CrSi2 (Fddd), ε_biax = +3% in the (001) plane | rev-vdW-DF2 (remark: without LO-TO splitting) | ω_max(Γ): 494 cm-1; vs measured: unstrained CrSi2 (P6422): highest zone-centre phonon = 456 cm⁻¹ (single crystal, 295 K, circularly polarised Raman)
RhTi2 (I4/mmm) | PET-OMAD-S (machine-learned potential) (remark: without LO-TO splitting) | ω_max(Γ): 332 cm-1